MgZnO2 in R-3m | hybrid DFT (HSE06) | theoretical smallest direct gap: 4.776 eV [observed: MgZnO2 (alloy, P63mc): band gap = 4.5 eV (film)]
CsRb2AgF4 in Imm2 | PBE0 | theoretical smallest direct gap: 4.762 eV
Cs2K2Mg4SbAs3 in I4mm | hybrid DFT (HSE06) | theoretical smallest direct gap: 1.660 eV
GeSi2 in Imm2 | DFT (PBEsol) | theoretical smallest direct gap: 0.941 eV